Calculated properties

With PBEsol, we obtain for Na2CuBi3ZrS8 (C2/m, no. 12) a volume of 23 Å³/atom.

Calculations on Ba3Lu2O6 (I4/mmm) with PBEsol yield a volume of 18 Å³/atom.

Calculations on Pu4BiSb3 (Pm-3m, no. 221) with PBEsol yield a volume of 30 Å³/atom.

In experiments on C22H8S6 (P-1) at ambient pressure, the volume is 12.17 Å³/atom (298 K, diffraction). With rVV10, we obtain for C22H8S6 (P-1, no. 2) (under 1 GPa pressure) a volume of 11 Å³/atom.

In experiments on LiMnAs (P4/nmm), the volume is 18.72 Å³/atom (diffraction). Calculations on LiMnAs (P4/nmm) with PBEsol yield a volume of 17 Å³/atom.

Measurements on unstrained HfO2 (P21/c) find a volume of 11.53 Å³/atom (diffraction). Calculations on ferroelectric orthorhombic HfO2 (uniaxial strain ε = -1.5% along [001]) with HSE06 yield a volume of 11 Å³/atom.

Calculations on Nb5W4Co (P4/mmm, no. 123) with SevenNet-l3i5 (machine-learned potential) (remark: not the ground state) yield a volume of 17 Å³/atom.

With r2SCAN, we obtain for TiNbSi4 (C2/m, no. 12) a volume of 15 Å³/atom.

With HSE06, we obtain for GeHfO3 (Pm-3m, no. 221) (under 6 GPa pressure) a volume of 13 Å³/atom.

With HSE06, we obtain for Zr4GaSi (I422) (at 6 GPa) a volume of 19 Å³/atom.

With PBEsol, we obtain for Mg3Hg4Se2Te5 (R3m, no. 160) (under 6 GPa pressure) a volume of 28 Å³/atom.

With PBEsol, we obtain for Pb4BiSbBr2 (P-1, no. 2) a volume of 33 Å³/atom.

Calculations on Ga4AlAs2Sb3 (Imm2) (-1% biaxial strain in the (100) plane) with PBEsol yield a volume of 26 Å³/atom.

Measurements on unstrained AgAlSe2 (I-42d) find a volume of 23.83 Å³/atom (diffraction). With PBEsol, we obtain for chalcopyrite AgAlSe2 (I-42d) (-0.5% uniaxial strain along [001]) a volume of 24 Å³/atom.

With MACE-MPA-0 (machine-learned potential), we obtain for IrAlO4 (I41md, no. 109) (uniaxial strain ε = +2% along [110]) a volume of 10 Å³/atom.

Calculations on Fe5Pt6Pd (Cmmm, no. 65) with r2SCAN yield a volume of 14 Å³/atom.

When VNi3 (I4/mmm) is measured, the volume is 11.14 Å³/atom (diffraction). With PBEsol, we obtain for D022 VNi3 a volume of 11 Å³/atom.

With HSE06, we obtain for BaLa2Ir (R-3m, no. 166) (-1% equibiaxial strain in (0001)) a volume of 41 Å³/atom.

Calculations on TiAg2Al (Fm-3m, no. 225) with HISS yield a volume of 16 Å³/atom.

In the lab, AgGaS2 (I-42d) shows a volume of 21.30 Å³/atom (diffraction). With SCAN, we obtain for tetragonal AgGaS2 a volume of 21 Å³/atom.

With r2SCAN, we obtain for Ba4Sr3MgSi4 (Pm) a volume of 34 Å³/atom.

With HSE06, we obtain for Y5Sn3N8 (R-3m, no. 166) a volume of 14 Å³/atom.

Calculations on PbTi2SnO6 (Fm-3m, no. 225) (under 2 GPa pressure) with HSE06 yield a volume of 12 Å³/atom.

Measurements on VTe2 (C2/m) at ambient pressure find a volume of 24.47 Å³/atom (diffraction). With rev-vdW-DF2, we obtain for VTe2 (R3m, no. 160) (under 0.5 GPa pressure) a volume of 25 Å³/atom.

With PBEsol, we obtain for W4Cr9 (R-3m, no. 166) a volume of 13 Å³/atom.

Calculations on Ag2HgSiSTe3 (Cm, no. 8) with r2SCAN yield a volume of 29 Å³/atom.

Calculations on Al4BP5 (I-4m2, no. 119) with LAK yield a volume of 19 Å³/atom.

Calculations on Hf3Co2Ag3 (P-62m, no. 189) with SevenNet-0 (machine-learned potential) yield a volume of 18 Å³/atom.

Calculations on AuLi4 (I4/m, no. 87) with r²SCAN+SOC yield a volume of 16 Å³/atom.

Calculations on Nb8Cd (I4/mmm) with PBEsol yield a volume of 18 Å³/atom.

With HSE06, we obtain for KAt (P63/mmc, no. 194) a volume of 61 Å³/atom.

With rev-vdW-DF2, we obtain for HfTiSnS6 (Cm, no. 8) a volume of 22 Å³/atom.